First-principles data

GaAlO3 in R32, on the lattice of InAlO3 / DFT-LDA / computed smallest direct gap: 2.803 eV; vs lab value: GaAlO3 (alloy, R-3c): band gap 6.45 eV (film, XPS energy-loss onset)
BiInTe₃, 2D form / DFT-LDA / computed smallest direct gap: 0.452 eV
Zn₂STe in No. 8 / HSE06@PBE / computed smallest direct gap: 1.359 eV
SrCaGa2H2F8 in I4/mmm / PBE0@PBE / computed smallest direct gap: 7.182 eV
19H-silicon carbide, +4.5% axial strain in the [0001] direction / HSE06@PBE / computed smallest direct gap: 4.076 eV; vs lab value: unstrained SiC (3C, F-43m): smallest direct gap 6.0 eV (298 K)
rock-salt silver chloride in No. 225, +4.5% shear deformation between [001] and [110] / GW (G0W0 from PBE) / computed smallest direct gap: 4.403 eV; vs lab value: unstrained AgCl (Fm-3m): smallest direct gap 5.15 eV
BaLaGaO₄ in No. 107, +3% strain along [001], no Poisson relaxation / r2SCAN meta-GGA / computed smallest direct gap: 3.483 eV
Hg₃ZnS₂Se₂ in No. 8 / r2SCAN meta-GGA (remark: doubtful: the gap is so narrow that the bands may be crossed or inverted) / computed smallest direct gap: 0.044 eV
InAl₅As₆ in No. 8 / HSE06@PBE / computed smallest direct gap: 1.919 eV
GaS, sheet / DFT-LDA / computed smallest direct gap: 3.056 eV
Si₃Ge₅ in No. 215, (001)-plane biaxial strain: -0.5% / GGA-PBE / computed smallest direct gap: 0.535 eV
rock-salt SnTe in Fm-3m / HSE06 hybrid DFT / computed smallest direct gap: 0.236 eV; vs lab value: band gap 0.18 eV (NaCl type, at L)